Simulation summary

Ca2ScTaO6 (space group P2_1/m, no. 11), (10-1) surface
functional: r2SCAN
IP: 5.25 eV

Cu3SnO4 (space group C2/m, no. 12)
functional: r²SCAN+U
shear elastic modulus: 36 GPa
E-modulus: 96 GPa

SrNiO3 (space group R32), (11-26) surface, no spin
functional: r²SCAN+U+rVV10
remark: may be polar
specific surface energy: 1.50 J m⁻²

Ru2TiGe (space group P63/mmc)
functional: r2SCAN
remark: without scattering by electrons; metallic, and in good metals electrons carry most of the heat; the lattice part leaves out scattering by electrons, so may be too high
lattice thermal conductivity along the a axis at room temperature from the Boltzmann transport equation with r2SCAN: 2.23 W m⁻¹ K⁻¹
lattice thermal conductivity along the b axis at room temperature (BTE, r2SCAN): 2.23 W m⁻¹ K⁻¹
κL,c(300 K) from DFT (r2SCAN) + phonon BTE: 2.80 W m⁻¹ K⁻¹
isotropic average of the lattice thermal conductivity tensor at room temperature without isotopic disorder (phonon Boltzmann equation, r2SCAN meta-GGA): 2.43 W m⁻¹ K⁻¹
largest principal value of the r2SCAN BTE lattice thermal conductivity tensor at room temperature: 2.80 W m⁻¹ K⁻¹
experiment: Ru2TiGe (Fm-3m): thermal conductivity 11.2 W/(m K) (polycrystal, 300 K, less the electrons' part, PPMS thermal transport)